In the lab, bulk CaSi2 (6-layer polytype, R-3m) shows a band gap of 0 eV (metallic, no gap). r²SCAN gives the (11-20) 6R-CaSi2 surface (7.8 Å thick film) a calculated energy band gap of 0.00 eV.

SevenNet-0 (machine-learned potential) gives Hf2ZrSnO8 (Pmmm) an incompressibility of 188 GPa.

LDA predicts that HfSn3O8 (P-42m) (remark: doubtful: it includes the strain energy of another functional's geometry) has a heat of formation of -2.35 eV/atom.

PBEsol predicts that a neutral vacancy on the ruthenium sublattice (site 4 of 4) in MoRu7 (Cmm2) (32-atom host supercell, Mo-rich regime) has a formation energy of 3.51 eV.